D019 Fe3Ga (space group P63/mmc), +0.8% biaxial strain in the (10-10) plane / r2SCAN / V/N 12.1 Å3/atom; vs lab value: unstrained Fe3Ga (Pm-3m): volume 12.67 Å³/atom (diffraction)
Zn<sub>2</sub>CdMgBa<sub>2</sub>Se<sub>6</sub> (space group C2/m), +1.6% biaxial strain in the (010) plane / PBEsol / lowest zone-centre optic mode frequency (negative when imaginary) 35.56 cm⁻¹ / one-third of the trace of the high-frequency dielectric tensor 6.959 / mean long-wavelength refractive index 2.638
Co2FeSi (space group Fm-3m), +0.75% biaxial strain in the (001) plane / rSCAN / calculated bandgap energy 0.00 eV
BiBaLi (space group P6<sub>3</sub>/mmc), on the lattice of LiBaSb / evGW0@r²SCAN / calculated bandgap energy 1.22 eV
BiMgBaH (space group P3m1) / AFQMC / atomization energy per atom 2.909 eV atom⁻¹
In<sub>2</sub>SrP<sub>2</sub> (space group R-3m) / LDA / V/N 24.9 Å3/atom; vs lab value: In2SrP2 (P63/mmc): volume 25.86 Å³/atom (90 K, diffraction)
AlAgPtCu (space group F-43m) / HSE06 / calculated bandgap energy 0.00 eV
Ba2AuInO4 (space group P4/mmm) / r2SCAN / heat of formation -2.13 eV atom⁻¹
ZrSi<sub>2</sub> (space group Cmcm) / PET-OMat-S (machine-learned potential) / lowest zone-centre optic mode frequency (negative when imaginary) 148.9 cm⁻¹
TaInO<sub>4</sub> (space group Cmmm) / r2SCAN / arithmetic mean of the Voigt and Reuss shear moduli 85.53 GPa / Hill-averaged Young's modulus 224.4 GPa / Poisson's ratio (Voigt–Reuss–Hill average) 0.312 / polycrystalline longitudinal sound velocity 6.248 km s⁻¹ / transverse elastic wave velocity in the polycrystal 3.266 km s⁻¹
CdI2-type GeI<sub>2</sub>, +1.5% biaxial strain in the (0001) plane / r²SCAN+rVV10 / lowest zone-centre optic mode frequency (negative when imaginary) 49.49 cm⁻¹
ilmenite NbLiO<sub>3</sub>, -2% biaxial strain in the (11-20) plane / optB88-vdW / calculated bandgap energy 3.69 eV; vs lab value: unstrained NbLiO3 (R3c): optical gap 3.7 eV (298 K)